Simulation summary

As measured, Al0.5In0.5N (alloy, wurtzite, P63mc) has an optical gap of 2.56 eV (film, sputtered on sapphire, degenerate n-type 10^20-10^21 cm-3, Burstein-Moss shifted). Calculations on InAlN2 (R-3m) (+2% biaxial strain in the (0001) plane) with PBE0@PBE yield a calculated smallest direct gap of 3.718 eV. Experimentally, unstrained CaF2 (Fm-3m) has a smallest direct gap of 12.1 eV (far-UV reflectance). With DFT (PBEsol), we obtain for cubic calcium difluoride (-3% equibiaxial strain in (001)) a calculated smallest direct gap of 7.548 eV. With hybrid DFT (HSE06), we obtain for Al1 Ga1 P1 Sb1 (Pmm2, orthorhombic) (uniaxial [010] strain of -3.6%) a calculated smallest direct gap of 0.752 eV. Calculations on B1 Ga1 P2 (P3m1, trigonal) (pressurized to 6 GPa) with HSE06@PBE yield a calculated smallest direct gap of 1.960 eV. In the lab, BN (hexagonal (layered), P63/mmc) shows a smallest direct gap of 6.42 eV (film, 300 K, photocurrent excitation spectroscopy). With PBE0@PBE, we obtain for BN (F-43m) a calculated smallest direct gap of 11.34 eV. As measured, unstrained BeTe (zinc blende, F-43m) has a smallest direct gap of 4.1 eV (300 K, optical reflection). With HSEsol, we obtain for B3 beryllium telluride (+3.6% equibiaxial strain in (110)) a calculated smallest direct gap of 3.691 eV. With PBE+D4, we obtain for rhombohedral Li1 N1 O3 (R-3c, rhombohedral) a calculated smallest direct gap of 3.308 eV. As measured, unstrained ZnO (wurtzite, P63mc) has a band gap of 3.35 eV (300 K, direct). With PBE0@PBE, we obtain for ZnO (zinc monoxide) (+0.75% equibiaxial strain in (0001)) a calculated smallest direct gap of 3.329 eV. Calculations on Al2 Ga1 P3 (I$\bar{4}$m2, tetragonal) with HSE06@PBE yield a calculated smallest direct gap of 2.603 eV. With PBE0@PBE, we obtain for As2 Ca1 Cd2 (P$\bar{3}$m1, trigonal) a calculated smallest direct gap of 1.638 eV. In the lab, PbS0.5Se0.5 (alloy, Fm-3m) shows a band gap of 0.33 eV (300 K). With rSCAN, we obtain for Pb2 S1 Se1 (P3m1, trigonal) a calculated smallest direct gap of 1.092 eV. As measured, unstrained SnO2 (tetragonal, P42/mnm) has a band gap of 3.6 eV. Calculations on rutile tin(IV) oxide (P4$_2$/mnm, tetragonal) ((001) in-plane biaxial strain of -3%, no out-of-plane cell relaxation) with HSE06+D3(BJ) yield a calculated smallest direct gap of 3.449 eV. When BaSe (NaCl type, Fm-3m) at ambient pressure is measured, the smallest direct gap is 3.66 eV (single crystal, 2 K, direct gap at X point). Calculations on rock-salt barium monoselenide (Fm$\bar{3}$m, cubic) (pressurized to 4 GPa) with GW (G₀W₀@PBEsol) yield a calculated smallest direct gap of 3.013 eV. Calculations on LiBeAs (P4/nmm) (on the lattice of LiBeP) with GW (G₀W₀@PBE) yield a calculated smallest direct gap of 2.142 eV. When ZnTe (P63mc) is measured, the band gap is 2.3 eV (nanostructure, micro-photoluminescence of single nanowires at room temperature). Calculations on hexagonal zinc telluride (P6$_3$mc, hexagonal) (pressurized to 3 GPa) with DFT (PBEsol) yield a calculated smallest direct gap of 1.524 eV. With DFT (PBEsol), we obtain for LiInO$_2$ (lithium indate) (I4$_1$/amd, tetragonal) (-1% equibiaxial strain in (001)) a calculated smallest direct gap of 2.552 eV.